First-principles data

We ran DFT-PBEsol on La3SrTe4 in Cmmm, orthorhombic and found that its volume is 33 Å³ per atom.
We ran DFT-HSE06 on ZrTa2SnSe8 in P2/m and found that its computed band gap is 0.0 eV.
We ran DFT-r2SCAN on CrMo2N5W2 in P3m1, trigonal (P3m1 order with 4% unlike pairs) and found that its density of states within about 0.4 eV of the Fermi level is 0.635 states/eV per atom and its energy relative to the P3m1 order with 9% unlike pairs is 10.62 meV/atom.
When indium(I) selenide in C2/m, monoclinic is calculated with DFT-PBEsol, the density of states within about 0.2 eV of the Fermi level is 0.179 states/eV per atom.
We ran vdW-DF3-opt1 on iodine in I4/mmm, tetragonal and found that its density of states within about 0.2 eV of the Fermi level is 0.470 states/eV per atom.
When Cd2S3SeSn2 in R-3m, rhombohedral is calculated with DFT-PBEsol (remark: doubtful: the gap is so narrow that the bands may be crossed or inverted), the computed smallest direct gap is 0.492 eV.
We ran GFN1-xTB (tight binding) on ScB4N5 in Imm2 (remark: doubtful: it relaxed to a cell whose proportions differ from the given one's by over 8%) and found that its hole mass (harmonic mean over directions) is 5.170 m_e.
We ran MGGAC on BiCsLiTl in R3m, rhombohedral and found that its mean electron mass is 0.31 electron masses.
We ran DFT-r2SCAN on AsSSc4SeTe in P2/m, monoclinic and found that its density is 4.897 g/cm³, its mean distance to the nearest neighbour is 2.668 Å, its lattice constant a is 6.708 Å, its lattice constant b is 3.868 Å, its lattice constant c is 6.826 Å and its β of the conventional cell is 109.1 °.
When Ag5Pt3 in Cmmm, orthorhombic is calculated with WC (remark: doubtful: it includes the strain energy of another functional's geometry), the energy relative to the R-3m structure is 50.25 meV/atom.
When Ag2Ge3 in P63/mmc, hexagonal is calculated with rVV10, the volume is 21 Å³ per atom.
In the lab, C34H24S2 (C2/c) shows a volume of 10.10 Å³/atom (93 K, diffraction). When C34H24S2 in C2/c is calculated with rVV10, the volume is 10 Å³ per atom.